| Compound | Space group | System | Method | Calculated band gap E_g [eV] | observed |
|---|---|---|---|---|---|
| GeO4Si | Cmmm | +1.5% shear deformation between [010] and [100] | LDA | 3.22 | - |
| Fe4In2NbTa | R-3m | under biaxial strain of -1.2% in the (0001) plane | PBE | 0.00 | - |
| wurtzite GaAs | P63mc | - | GW (G0W0@PBE) | 0.55 | GaAs (zincblende, F-43m): band gap = 1.42 eV (297 K, earlier measurement quoted from literature) |
| AlInN2 | P3m1 | - | MS2 | 0.94 | Al0.5In0.5N (alloy, wurtzite, P63mc): optical gap = 2.56 eV (film, sputtered on sapphire, degenerate n-type 10^20-10^21 cm-3, Burstein-Moss shifted) |